DFT results

Task: estimate the r2SCAN result for the (11-20) surface of beta-MoSi2 (space group P6222) (6.1 Å film).
Answer: E_vac − E_F 4.26 eV
Experimentally, MoSi2 (I4/mmm) has a work function of 4.73 eV.

Q: What does r2SCAN give for Ca3Ag3PSb2 (space group P-6, #174)?
A: The formation enthalpy is -0.82 eV/atom.

Q: What does PBE give for monoclinic zirconium oxide(010) (slab thickness = 5.2 Å)?
A: The calculated smallest direct gap is 2.123 eV.
Measurements on bulk ZrO2 (monoclinic, P21/c) find a smallest direct gap of 5.3 eV (electron energy loss spectroscopy).

Q: What does PBE give for a 2D slab of HfSeTe?
A: The E_vac − E_F is 4.76 eV.

Task: estimate the WC result for VNbO4(110) (space group I41md, #109) (slab thickness = 9.4 Å).
Answer: DOS near E_F (about ±0.2 eV) 0.417 states/eV per atom, spin polarization near E_F 100 % and maximum local spin moment 1.753 μB

Q: What does PBE give for W2GeSi(11-20) (space group P-6m2, #187) (slab thickness = 7.8 Å)?
A: The E_vac − E_F is 4.40 eV.

Q: What does LDA give for a sheet of InSbSeTe2 (space group R3m) (1 layer) (remark: doubtful)?
A: The valence band maximum below the vacuum level is 5.05 eV.

Task: estimate the PBEsol result for Hg2SeTe(11-20) (space group P3m1, #156) (slab thickness = 11.2 Å).
Answer: E_surf 0.13 J m-2

Q: What does PBE+D3(BJ) give for InGa5N6 (space group Cm) (remark: doubtful: it includes the strain energy of another functional's geometry)?
A: The formation enthalpy is -0.43 eV/atom.

Q: What does PBE give for neutral O_i in wurtzite zinc monoxide (space group P63mc, #186) (zinc-rich, 36 atoms/cell)?
A: The formation energy E_f is 4.69 eV.

Q: What does PBEsol give for Heusler Ni2MnSn(110) (slab thickness = 6.3 Å)?
A: The net magnetic moment μ is 1.11 μB per atom.

Q: What does PBEsol give for TaNbP2 (space group Pc)?
A: The bulk modulus K is 211 GPa.